{"compound": "B1 NY", "method": "SevenNet-l3i5 (machine-learned potential)", "remark": "without LO-TO splitting", "highest optical phonon frequency at Γ [cm^-1]": 229}
{"compound": "L10 AlTi", "system": "+2.4% (100) biaxial strain", "method": "MACE-MPA-0 (machine-learned potential)", "atomic volume [A^3/atom]": 16.7}
{"compound": "NbWSe4", "space_group": "P-6m2", "method": "vdW-DF", "formation energy per atom [eV/atom]": -0.68}
{"compound": "PtS2", "system": "sheet", "method": "HSEsol", "calculated E_g (direct) [eV]": 2.699}
{"compound": "Cs2TaNbO6", "space_group": "P4/mmm", "method": "MACE-MPA-0 (machine-learned potential)", "atomic volume [A^3/atom]": 14.4}
{"compound": "alpha-N4Si3", "system": "+2.4% biaxial strain in (0001), no Poisson relaxation", "method": "GFN1-xTB (tight binding)", "strain energy [meV per atom]": 17.21, "avg. in-plane stress (+ = tension) [GPa]": 9.669}
{"compound": "B20 MnSi", "system": "-2.4% (001) biaxial strain", "method": "DFT-PBEsol", "net magnetic moment μ [Bohr magnetons per atom]": 0.40, "measured": "unstrained MnSi (cubic B20, P213): saturation moment per atom 0.2 μB (single crystal, SQUID magnetometry)"}
{"compound": "cadmium zinc sulfide (Cd2ZnS3)", "space_group": "P3m1, #156", "method": "DFT-PBE", "lattice parameter a [Å]": 4.071, "cell length c [Å]": 10.06, "crystallographic density D_x [g/cm³]": 4.444, "average nearest-neighbor distance [Å]": 2.460}
{"compound": "ClO4Tl", "space_group": "F-43m, #216", "system": "+1.5% (110) biaxial strain", "method": "DFT-PBE", "atomic volume [A^3/atom]": 20.0, "measured": "unstrained ClO4Tl (F-43m): volume 18.36 Å³/atom (diffraction)"}
{"compound": "AgCrSe2", "space_group": "R3m", "system": "spins ferromagnetic", "method": "HSE03", "calculated E_gap [eV]": 0.84, "measured": "AgCrSe2 (ordered layered phase, R3m): band gap 0.5 eV (single crystal, optical conductivity from reflectivity)"}
{"compound": "MoSe4Te4W3", "space_group": "Pmm2, #25", "system": "-1% uniaxial deformation along [001]", "method": "DFT-PBEsol", "electron effective mass [m_0]": 0.55}
{"compound": "Ag3Cu3Sn2 intermetallic", "space_group": "Pm, #6", "method": "DFT (LDA)", "lattice parameter a [Å]": 4.936, "b-axis length [Å]": 4.467, "cell length c [Å]": 5.644, "crystallographic density D_x [g/cm³]": 10.03, "average nearest-neighbor distance [Å]": 2.707, "conventional-cell β [°]": 91.12}